DFT results

compound	symmetry	system	method	volume [Å³/atom]	expt.
Ta-Ru-Rh-Co compound TaRuRhCo	Pmmm	-	LDA	13.2	-
Ta-Ti-Co compound Ta2TiCo9	P-3m1	-1.2% axial strain in the [0001] direction	EAM (force field)	12.4	-
ZnSO4	F-43m	at 1.5 GPa	vdW-DF-cx	19.6	ZnSO4 (Pnma) at ambient pressure: volume = 11.48 Å³/atom (diffraction)
tin magnesium oxide (Sn3MgO4)	Amm2	-	PBE+D3(BJ)	17.3	-
tungsten molybdenum nitride (W2Mo5N7)	P-6m2	biaxial ε∥ = -1.5%, (0001) plane	SevenNet-0 (machine-learned potential)	10.1	-
copper zinc tin oxide (Cu2ZnSnO4)	P4mm	external pressure of 1.5 GPa	PBE+D3(BJ)	13.4	-
CdTiH3F3	Pmmm	+2.4% axial strain in the [010] direction	SevenNet-0 (machine-learned potential)	18.4	-
Ga5BN6	R3	-	PBEsol	10.3	-